[HSE06+D3] CuAl2O4 spinel: a-axis lattice constant = 8.022 Å [experimental value: a = 8.064 Å (spinel)]
[vdW-DF2] TiOBr (Pmmn): a-axis lattice constant = 3.608 Å, lattice constant b = 3.831 Å, lattice parameter c = 8.783 Å [experimental value: a = 3.487, b = 3.787, c = 8.529 Å (diffraction, on the paper's own axes)]
[revPBE+D3] A15 Nb3Ge (Pm-3n): a-axis lattice constant = 5.064 Å [experimental value: a = 5.166 Å (β-W)]
[PBE] cubic Dy2O3: a-axis lattice constant = 10.671 Å [experimental value: a = 10.67 Å (cubic)]